LDA run on BiSb3S6, sheet (remark: doubtful: the cells may differ in a second way, such as a distortion that only some of them made, so their differences needn't come from the stated change) finished: electron affinity χ = 3.9 eV
r2SCAN run on GaAlNP (P3m1) finished: C44 = 55.35 GPa
MACE-MPA-0 (machine-learned potential) run on cubic perovskite NiAgF3 (Pm-3m) finished: Voigt–Reuss–Hill shear modulus = 41.83 GPa, Young's modulus (Voigt–Reuss–Hill average) = 109.8 GPa, C11 = 166.1 GPa, C12 = 62.97 GPa, C44 = 36.35 GPa, ν_H = 0.312
PET-MAD-S 1.6 (machine-learned potential) run on ZnSe (P6_422) (remark: without LO-TO splitting) finished: highest optical phonon frequency at Γ = 228 cm^-1; vs experiment: ZnSe (zinc blende, F-43m): highest zone-centre phonon 205 cm⁻¹ (powder, 300 K, Raman scattering)
PBEsol run on AlB4As5 (R3m) finished: enthalpy of formation = 0.0 eV atom⁻¹
SevenNet-l3i5 (machine-learned potential) run on Mg4HfSnO8 (P2/m) finished: lowest zone-center optical phonon frequency (negative if imaginary) = 71.88 cm^-1
PBEsol run on Al3In2As3Sb2 (Cm) finished: cell volume per atom = 27 A^3/atom
GW (G0W0 from LDA) run on ordered AlP0.5As0.5 (R3m) finished: calculated smallest direct gap = 2.574 eV
SevenNet-l3i5+D3(BJ) (machine-learned potential) run on Pb2AlTaO6 (P4/mmm) finished: lowest zone-center optical phonon frequency (negative if imaginary) = 45.25 cm^-1
PBEsol run on PdPb4 (Ccce) finished: cell volume per atom = 27 A^3/atom
revPBE run on ordered Si0.5Ge0.5 (I-4m2) finished: calculated energy gap = 0.0 eV; vs experiment: Si0.5Ge0.5 (alloy, amorphous): optical gap 1.45 eV (film, hydrogenated a-Si,Ge:H, about 50 at.% Ge, glow discharge, Tauc plot)
PBE run on AgAlPt3O8 (R3m) (remark: doubtful) finished: hole effective mass m_h* harmonically averaged over directions = 6.438 mₑ
PBEsol run on ordered Hf0.5Ti0.5B (Pmc2_1) finished: near-Fermi-level density of states (DOS, window half-width ≈ 0.2 eV) = 0.503 states/eV per atom
SCAN run on orthorhombic PtSi (Pnma) (remark: doubtful: it includes the strain energy of another functional's geometry) finished: enthalpy of formation = -0.8 eV atom⁻¹; vs experiment: formation enthalpy -120 kJ/mol (298.15 K)
rev-vdW-DF2 run on Ge4SSe3 (Pmc21), -3% uniaxial strain along [100] finished: strain energy = 3.538 meV/atom, uniaxial normal stress (compression negative) = -1.658 GPa
PBE+D3(BJ) run on SnPtSe4 (P-3m1) finished: enthalpy of formation = -0.4 eV atom⁻¹